According to BEEF-vdW, S(Se) (3-fold site) in Zr₄LaSe₈ (space group R3̄m, No. 166) (1-in-16 replacement) has a mean density of states in a window of roughly ±0.4 eV centred on E_F of 0.452 states/eV per atom.
According to r²SCAN, the (110) surface of Ti2NbIn (space group Fm-3m) (6.9 Å film) has a calculated bandgap of 0.00 eV.
According to r²SCAN, Al substituting for Zn (site 1 of 3) in Hg2Zn5Te7 (space group I-4m2) (1 in 10) has a lattice constant a of 4.404 Å, a c-axis length of 44.63 Å, a ⟨d⟩ from the doped site to its 4 NNs of 2.668 Å and a volumetric strain based on volume per atom of 1.564 %.
At the HSE06 level, the (001) plutonium dodecaboride surface (space group Fm3̄m, No. 225) (3.7 Å thick) shows a net magnetization of 0.35 μ_B/atom.
As measured, MnCu2SiS4 (Pmn21) has an ordered moment of 4.1 μB (for Mn, 2 K, neutron powder diffraction). At the BEEF-vdW level, MnCu₂SiS₄ (space group I4̄2m, No. 121) shows a highest spin moment of any atom of 4.228 μB.
At the PET-OMat-S (machine-learned potential) level, neutral Arᵢ in Cd₂Mg₂KAs₃ (space group R3̄m, No. 166) (32-site supercell, all Δμ = 0 relative to the elemental phases) shows a defect formation energy of 1.92 eV.
At the HSE06 level, the (010) surface of Ba2SnBi2 (space group Immm) (11.1 Å film) shows a work function of 3.64 eV.
According to r2SCAN+D3(BJ), Cl(O) (5-fold site) in 6H-Ta₂SrBa₃O₉ (1-in-18 replacement) has a total magnetic moment per cell of 1 μB and a highest spin moment of any atom of 0.180 μB.
When AuYSi (P63mc) is measured, a = 4.288 Å (single crystal, single-crystal diffractometry). According to r²SCAN, AuYSi (space group P6₃mc, No. 186) has a lattice constant a of 4.253 Å and a c-axis length of 7.915 Å.
According to r2SCAN+D3(BJ)-ATM, O(N) (site 3 of 4) in In₂Sc₃Y₃N₈ (space group R3̄m, No. 166) (1-in-24 replacement) has an energy of substitution of -2.88 eV.
At the PBEsol level, Cu(Fe) in TlFe₂Se₂ (space group I4/mmm, No. 139) (1-in-10 replacement) shows a mean density of states in a window of roughly ±0.4 eV centred on E_F of 0.685 states/eV per atom, a spin polarisation in the vicinity of the Fermi level of 5.90 %, a total magnetic moment per cell of 23.52 μB and a highest spin moment of any atom of 2.477 μB.
According to r²SCAN, the (010) surface of CaPtGa2 (space group Cmcm) (5.0 Å film) (remark: doubtful) has a mean density of states in a window of roughly ±0.2 eV centred on E_F of 0.739 states/eV per atom.
At the HSE06 level, GaMnSi (space group I4/mmm, No. 139) shows a calculated bandgap of 0.00 eV.
At the PBEsol level, a (100) thin film of MgCaSb₂ (thickness ≈ 9 Å, indexed as {100} in the underlying tetragonal cell, Cd substituted for the outermost Mg) shows an IP of 3.96 eV.
At the r²SCAN level, BaSr2Ca3 (space group P4/mmm) shows a mean density of states in a window of roughly ±0.2 eV centred on E_F of 1.425 states/eV per atom.
At the r2SCAN+D3(BJ) level, Se substituting for Te in Ba2CuTeO6 (space group I4/mmm) (1 in 4) shows a total magnetic moment per cell of 4 μB and a highest spin moment of any atom of 0.700 μB.
At the PBEsol level, the (001) TiAl₂PbO₆ surface (space group C2/c, No. 15) (5.5 Å thick) shows a specific surface energy of 0.81 J/m^2.
At the r2SCAN+SOC level, PtV₃N (space group C2/m, No. 12) shows a mean density of states in a window of roughly ±0.2 eV centred on E_F of 0.806 states/eV per atom.
According to r2SCAN+SOC, Bi(Si) in TaZr₂Si₂ (space group P4/mbm, No. 127) (25% Bi doping) (remark: doubtful: the average over energy may be far from the value at the Fermi level itself, and can even change the other way) has a mean density of states in a window of roughly ±0.4 eV centred on E_F of 0.407 states/eV per atom.
According to vdW-DF-cx, the (100) ordered Mg₀.₅Zn₀.₅Se surface (space group Pmn2₁, No. 31) (4.1 Å thick) has an IP of 6.09 eV.
At the PET-OMat-S (machine-learned potential) level, Au₃NaK₂C₆ (space group C2/m, No. 12) shows a volume of 22.9 Å3/atom.
According to HSE06, the (001) surface of Au6Ag5Cu (space group Immm) (6.1 Å film) (remark: doubtful) has a mean density of states in a window of roughly ±0.2 eV centred on E_F of 0.313 states/eV per atom.
When bulk FePt (P4/mmm) is measured, the band gap is 0 eV (metallic, no gap). According to PBEsol, the (100) iron platinum surface (space group C2/m, No. 12) (17.3 Å thick) has a calculated bandgap of 0.00 eV.
According to r2SCAN+SOC, AlCuLaSi₂ (space group I4̄m2, No. 119) has an E_f of -0.51 eV atom⁻¹.
According to PBEsol, the (100) CuGdOSe surface (space group P4/nmm, No. 129) (3.9 Å thick) has a net magnetization of 1.75 μ_B/atom.
At the r²SCAN level, HgLi₄Hf (space group C2/m, No. 12) shows a bulk modulus of 31 GPa.
According to HSE06, the (110) surface of RbK2P (space group Fm-3m) (8.4 Å film) has a mean nearest-neighbour (NN) spacing of 3.318 Å, a vertical distance between the film's topmost and bottommost nuclei of 6.514 Å and a shortest interatomic distance of 3.262 Å.
At the TM level, the (101̄0) In₃PtIr₂Mg₃ surface (space group P6̄2m, No. 189) (13.2 Å thick) (remark: doubtful: it includes the strain energy of another functional's geometry) shows a specific surface energy of 1.47 J/m^2.
According to PBEsol, Pb(Bi) in BiSc₄Te₃ (space group I4/mmm, No. 139) (1-in-4 replacement) has a mean density of states in a window of roughly ±0.4 eV centred on E_F of 0.636 states/eV per atom.
According to PBEsol+D3, GaAlAg₂S₄ (space group C2, No. 5) (remark: doubtful: it includes the strain energy of another functional's geometry) has a ΔE_mix vs. I4̄2d AgGaS₂ and I4̄2d AgAlS₂ of 1.685 meV atom⁻¹.
According to BEEF-vdW, the (100) Ga₂In₂Mg surface (space group P4/mbm, No. 127) (10.8 Å thick) has a work function of 4.28 eV.
At the PBEsol level, neutral V(Mo) in MoTi₂Si₂ (space group P4/mbm, No. 127) (40-site supercell, all Δμ = 0 relative to the elemental phases) shows a defect formation energy of 3.01 eV.